Computed values

Ga6S7 (P21/m); DFT-HSE06; theoretical direct band gap 1.45 eV
ordered Mg0.2Zn0.8O (P3m1); DFT-HSE06; theoretical direct band gap 2.71 eV; crystal density 5.10 g/cc; formation energy with respect to competing phases 17 meV atom⁻¹ [observed: Mg0.2Zn0.8O (alloy, Fm-3m): smallest direct gap = 4.73 eV (film, abstract says band gap)]